First-principles data

Pb4(CO3)Cl6·H2O [P2_1/m] by r2SCAN+rVV10 => volume 18.6 Å³/atom; vs measured: volume = 18.94 Å³/atom (diffraction)
V64CuAl31C32 [P-6m2] by DFT-r2SCAN => volume 11.8 Å³/atom
Cs3CuS2 [R-3c] by DFT-r2SCAN => volume 39.2 Å³/atom
LaAlGe [I4_1md] by r2SCAN+rVV10 => volume 23.3 Å³/atom; vs measured: volume = 23.23 Å³/atom (diffraction)